| formula | space group | method | theoretical band gap [eV] | observed |
|---|---|---|---|---|
| V4ThO12 | #60 | HSE06 | 4.22 | - |
| PbSnC4N2H16I6 | P1 | HSE06 | 1.84 | - |
| TiTe2O6 | #4 | r2SCAN+rVV10 | 3.06 | - |
| CaPbCu2SnTe4 | F222 | HSE06 | 0.40 | - |
| SnK4Si7As12 | #15 | r2SCAN | 1.19 | - |
| GaSbSe3 | R3m | DD-r2SCANH with spin-orbit coupling | 0.76 | - |
| Li4Zn2GaAl | P-4m2 | r2SCAN | 0.00 | - |
| CrAl2N3 | #36 | PBEsol | 0.00 | - |
| MnBiPbO4 | #7 | r2SCAN+U | 0.83 | - |
| MoNbLiS4 | #10 | HSE06+D3 | 0.92 | - |
| CsSnBi | Cmc21 | HSE06 | 0.91 | - |
| Nb2CdTl4O8 | #2 | HSE06 | 3.40 | - |
| GeAs2Te4 | #166 | r2SCAN+D4 | 0.29 | - |
| Ba2Se3 | #109 | HSE06 | 1.55 | - |
| WSeS | #187 | HSE06+D3 | 1.24 | WSeS (P3m1): optical gap 1.84 eV (film, 1 layer, photoluminescence band centre) |
| InAsF6 | #148 | HSE06 | 4.51 | - |
| AgCsSe | #194 | HSE06 | 1.28 | - |
| YGe2Si6O | #166 | HSE06 | 0.87 | - |
| TiCaTeO6 | #149 | HSE06 | 4.39 | - |
| SnAlF5 | #12 | TASK | 6.68 | - |
| Li2IrSi3 | P63/mmc | r2SCAN+rVV10 | 0.00 | Li2IrSi3 (phase not stated): band gap 0 eV (a metal, no gap) |
| Cd5MgBa3As6 | #119 | HSE06+D3 | 0.37 | - |
| NaSnCl3 | R3c | r2SCAN+rVV10 | 3.72 | - |
| AlCuSi2P4 | #82 | HSE06 | 1.63 | - |